Compound; Space group; Case; Theory; TC^MFA (HSE06 total-energy mapping) [K]; θCW (HSE06, fit to magnetic configurations) [K]; Magnon band width W_mag (HSE06 fit to spin configurations) [meV]; Dsw (HSE06 energy mapping) [meV Å²]; lab value
LiMnFeO4; Imma, orthorhombic; transition: Curie; HSE06 fit to orders; 127; -110; 35; 30; -
CaCu3Ge4O12; Im-3, cubic; transition: Curie; HSE06 fit to orders; 7; 7; 5; 13; Curie-Weiss temperature = 14.2 K (by a Curie–Weiss fit, on a polycrystal)
ZnCoFe4O8; F-43m; transition: Curie; HSE06 fit to orders; 295; -97; 89; 45; -
Ca2V3O8; C2/m; transition: Curie; HSE06 fit to orders; 33; 31; 34; 14; -